Calculated properties

hcp Zn in P63/mmc
functional: PBE
average DOS within approximately ±0.2 eV of the Fermi level: 0.203 states/eV per atom
average v_F: 13.63 10⁵ m/s

rhombohedral K1 Sc1 Te2 in R-3m
functional: PET-MAD-S 1.6 (machine-learned potential)
shear modulus (VRH average): 24.17 GPa
E_VRH: 54.04 GPa
stiffness matrix element C11: 58.18 GPa
stiffness matrix element C12: 9.28 GPa
stiffness matrix element C13: 8.08 GPa
stiffness matrix element C33: 46.33 GPa

cristobalite-like boron phosphate, under 1.5 GPa pressure
functional: PBEsol
volumetric strain: -2.729 %

monoclinic Ba3 Br2 N2 Sr1 in Pm
functional: PBEsol
ρ: 5.262 g/cm3
mean NN distance: 2.850 Å
cell length a: 6.992 Å
lattice constant b: 4.025 Å
c-axis length: 8.050 Å
conventional unit cell angle β: 106.8 °

CsCl-type titanium aluminide
functional: PBE
V/N: 16.2 A^3/atom

cubic In4 P3 Sb1 in P-43m
functional: PET-OMAD-S (machine-learned potential)
H_V (empirical estimate): 4.172 GPa
longitudinal sound velocity v_l (polycrystalline): 4.288 km/s
S-wave velocity of the polycrystalline material: 2.331 km/s
Debye characteristic temperature from elastic data: 256.5 K

tetragonal Mg4 Sc1 in I4/m
functional: LDA
formation energy: 0.03 eV atom⁻¹

GeSiC2 in P-4m2
functional: PBEsol
B_0: 204 GPa

rutile tin dioxide
functional: AM05
m_e*: 0.19 m0
expt.: electron mass 0.3 m_e (density-of-states)

tetragonal O4 Si1 Sn1 in I-4, at the lattice parameters of GeSiO4
functional: PBEsol
mean NN distance: 1.684 Å
avg. NN distance at the Sn site (4 neighbors): 1.942 Å

1T-tin disulfide, under biaxial strain of -2% in the (0001) plane
functional: PBE+D3(BJ)
cell length a: 3.594 Å
c-axis length: 5.886 Å
ρ: 4.609 g/cm3
mean NN distance: 2.563 Å
shortest Sn–neighbor distance in the first coordination shell: 2.563 Å
longest Sn bond length in the first coordination shell: 2.563 Å
expt.: unstrained SnS2 (CdI2 type, P-3m1): a = 3.65, c = 5.89 Å; unstrained SnS2 (berndtite, P-3m1): density 4.5 g/cm³ (synthetic)

RbYS2 in R-3m
functional: SevenNet-l3i5 (machine-learned potential)
V/N: 27.8 A^3/atom
expt.: volume 26.95 Å³/atom (302 K, diffraction)

CrB-type calcium monosilicide in Cmcm
functional: PBEsol
total EPC strength λ: 0.257
mean free path of electrons at 300 K: 8.559 nm

trigonal Ga1 Ge1 H1 Sr1 in P3m1
functional: PBEsol
stiffness matrix element C13: 22.61 GPa
stiffness matrix element C33: 64.84 GPa
stiffness matrix element C44: 42.26 GPa
Poisson's ratio (Voigt–Reuss–Hill average): 0.180
longitudinal sound velocity v_l (polycrystalline): 4.590 km/s
S-wave velocity of the polycrystalline material: 2.869 km/s

cubic B4 P3 Sb1 in P-43m
functional: LDA
m_e*: 0.31 m0

wurtzite boron phosphide
functional: PBE+rVV10L
calculated lowest direct band-gap energy E_dir: 2.724 eV
expt.: BP (F-43m): smallest direct gap 4.25 eV (film, photo- and electroreflectance)

GaAl2N3 in I4/mmm, -2.25% biaxial strain in the (100) plane
functional: PBE0@PBE
calculated band gap E_g: 4.91 eV
expt.: GaAl2N3 (alloy, P63mc): band gap 4.87 eV (film, optical transmittance and reflectance)

L12 ZrIr3 in Pm-3m, under biaxial strain of +3% in the (001) plane
functional: LDA
V/N: 15.5 A^3/atom
expt.: unstrained ZrIr3 (Pm-3m): volume 15.29 Å³/atom (diffraction)

tetragonal Al3 As4 Ga1 in P-4m2
functional: GW (G0W0 from PBE)
calculated lowest direct band-gap energy E_dir: 1.891 eV
expt.: Ga0.25Al0.75As (alloy, F-43m): smallest direct gap 2.42 eV (300 K, Schottky barrier photoresponse)

cubic Cs4 F1 H3 in Pm-3m
functional: PBEsol
ρ: 3.963 g/cm3
mean NN distance: 3.072 Å
cell length a: 6.145 Å
F–neighbour distance averaged over the 6 closest atoms: 3.072 Å
H–neighbour distance averaged over the 6 closest atoms: 3.072 Å

PbAg2S2 in P-3m1
functional: vdW-DF-C09
stiffness matrix element C13: 58.34 GPa
stiffness matrix element C33: 93.61 GPa
stiffness matrix element C44: 32.55 GPa
Poisson's ratio (Voigt–Reuss–Hill average): 0.370
longitudinal sound velocity v_l (polycrystalline): 3.650 km/s
S-wave velocity of the polycrystalline material: 1.658 km/s

hexagonal lanthanum oxysulfide in P-3m1, under biaxial strain of +0.8% in the (0001) plane
functional: r²SCAN
m_e*: 0.98 m0

trigonal C2 Hf1 Ta1 in P-3m1
functional: r²SCAN
bulk resistivity at room temperature: 34.9 micro-ohm cm

orthorhombic Pd1 Sr1 in Cmcm
functional: LDA
average DOS within approximately ±0.2 eV of the Fermi level: 0.249 states/eV per atom
average v_F: 3.397 10⁵ m/s